In the lab, the (0001) surface of Co (P63/mmc) shows a work function of 5.1 eV (hcp, (0001) face, 300 K, photoemission). When hcp Co(0001) (thickness t = 6.0 Å) is calculated with PBE, the E_vac − E_F is 4.97 eV.
When the (010) surface of TiTaSi4 (Amm2) (7.1 Å film) is calculated with PBE, the E_vac − E_F is 4.65 eV.
We ran PBEsol on SiC(10-10) (P63/mmc, No. 194) (thickness t = 9.9 Å) and found that its DOS within ~0.2 eV of E_F is 0.418 states/eV per atom.
We ran PBE on diamond cubic Si(111) (H-capped slab of thickness 15.8 Å) and found that its valence band maximum below the vacuum level is 4.75 eV.
When the (100) surface of TiTa (Cmmm) (8.1 Å film) is calculated with PBEsol, the DOS within ~0.2 eV of E_F is 1.393 states/eV per atom.
In experiments on Ag (Fm-3m), the mean surface energy is 1.14 J/m² (crystal-vapor). We ran PBEsol on fcc Ag(001) (thickness t = 8.1 Å) and found that its E_surf is 1.12 J m⁻².
We ran PBEsol on Sr2ZrTiO6(100) (I4/m, No. 87) (thickness t = 5.6 Å) and found that its average distance from each atom to its closest neighbor is 2.003 Å, its film thickness t from the outermost nuclear positions is 4.776 Å and its minimum distance between any two atoms is 1.765 Å.
When tin substituting for antimony (Sn_Sb) in a sheet of BiSbTe3 (1 out of 4) is calculated with PBE (remark: doubtful), the E_vac − E_F is 4.87 eV.
When Mg2ZnO3(010) (Immm, No. 71) (thickness t = 8.6 Å) is calculated with PBEsol0, the calculated E_gap is 4.66 eV.
When Sn3MoO8 (Immm, No. 71) is calculated with LDA, the V/N is 12.0 A^3/atom.
We ran PBEsol on the (11-20) surface of LiYS2 (R-3m) (7.7 Å film) and found that its calculated E_gap is 2.13 eV.
We ran r²SCAN on Hf2ZrCN2 (Imm2, No. 44) and found that its a-axis lattice constant is 3.238 Å, its b-axis length is 4.575 Å and its cell length c is 9.734 Å.
When copper substituting for zinc (Cu_Zn) in SrZn2P2 (P-3m1, No. 164) (1 out of 12) is calculated with r²SCAN, the a-axis lattice constant is 4.063 Å, the cell length c is 7.110 Å, the average nearest-neighbor distance at the 4-coordinate dopant site is 2.431 Å and the ΔV/V (per-atom volumes) is -0.876 %.
When nitrogen substituting for oxygen (N_O) (site 9 of 10) in Ta2NbVO10 (Pm, No. 6) (10% N doping) is calculated with PBE0 (remark: doubtful: the run may have ended in a false, metastable or unconverged electronic or spin state), the calculated largest eigenvalue gap in the neighborhood of the Fermi level is 0.368 eV, the calculated electronic gap between occupied and empty levels is 0.000 eV, the cell spin magnetic moment is 0.500 Bohr magnetons and the maximum spin magnetic moment on a single atom is 0.325 Bohr magnetons.
When Cs2Ag2TiTe4 (P42/mcm, No. 132) is calculated with PET-OMat-S+D3(BJ) (machine-learned potential), the formation energy is -0.69 eV per atom.
We ran PBE on the (10-10) surface of PtPb (P63/mmc) (3.8 Å film) and found that its E_surf is 0.61 J m⁻².
When Ga3Al3As5Sb (P3m1, No. 156) is calculated with PBE+D3(BJ), the calculated electronic gap between occupied and empty levels is 0.022 eV.
As measured, unstrained Ti2Ag (MoSi2 type (C11b), I4/mmm) has a = 2.95 Å. When Ti2Ag (I4/mmm, No. 139) (+2% biaxial strain in the (001) plane) is calculated with PBEsol, the a-axis lattice constant is 2.957 Å and the cell length c is 11.49 Å.
In experiments on Mg (hcp, P63/mmc), the vacancy formation energy is 0.79 eV (one of two values listed). We ran r²SCAN+D3(BJ) on the neutral vacancy (V_Mg) in fcc Mg (vs. pure elements, 27 atoms/cell) (remark: doubtful: it includes the strain energy of another functional's geometry) and found that its ΔE_f is 1.16 eV.
We ran r²SCAN+D3(BJ) on a neutral bromine vacancy (V_Br) in rock-salt LiBr (54 atoms/cell) and found that its cell spin magnetic moment is 1 Bohr magnetons and its maximum spin magnetic moment on a single atom is 0.008 Bohr magnetons.
We ran PBE on Li2TaSbO6(11-20) (R-3, No. 148) (thickness t = 10.4 Å) and found that its E_surf is 1.20 J m⁻².
We ran PET-OMat-S+D3(BJ) (machine-learned potential) on S substituting for Cl in Rb2MoAgCl6 (Fm-3m) (1 in 18) and found that its energy of substitution is 1.52 eV.
When TiSiN2O (Cc, No. 9) is calculated with PBEsol, the V/N is 14.2 A^3/atom.
We ran PBEsol on nitrogen substituting for carbon (N_C) (site 3 of 3) in WTi4C5 (R-3m, No. 166) (20% N doping) and found that its DOS within ~0.4 eV of E_F is 0.313 states/eV per atom.
When a sheet of SnZnS2 is calculated with HSE06, the calculated largest eigenvalue gap in the neighborhood of the Fermi level is 2.419 eV and the calculated electronic gap between occupied and empty levels is 2.419 eV.
We ran PET-MAD-S 1.6+D3(BJ) (machine-learned potential) on a neutral Te vacancy (site 4 of 4) in CdZnTe2 (P1) (32-atom cell, from the pure elements) and found that its ΔE_f is 3.06 eV.
We ran LDA on WMoSi4(100) (Cmmm, No. 65) (thickness t = 9.0 Å) and found that its DOS within ~0.2 eV of E_F is 0.455 states/eV per atom.
We ran RPBE on SrAg2Hg (Cmcm, No. 63) and found that its calculated E_gap is 0.00 eV.
We ran PBEsol on HfZr2N3 (C2/m, No. 12) (remark: without LO-TO splitting) and found that its highest phonon wavenumber at q = 0 (without LO–TO splitting) is 515 1/cm.
We ran r²SCAN on PtPd3Ni2Si3 (Amm2, No. 38) (remark: doubtful: it includes the strain energy of another functional's geometry) and found that its formation energy is -0.65 eV per atom.
When a neutral tellurium vacancy (V_Te) (3-fold site) in a sheet of GeBi2Te4 (28 atoms/cell) is calculated with PBE, the vertical distance between the top and bottom atoms is 11.00 Å, the average outward relaxation of the first-neighbor shell around the defect is -0.085 Å and the maximum atomic displacement in the host lattice is 0.143 Å.
When In2GaSb3(010) (Imm2, No. 44) (thickness t = 13.5 Å) is calculated with LDA (remark: doubtful: it includes the strain energy of another functional's geometry), the E_surf is 0.55 J m⁻².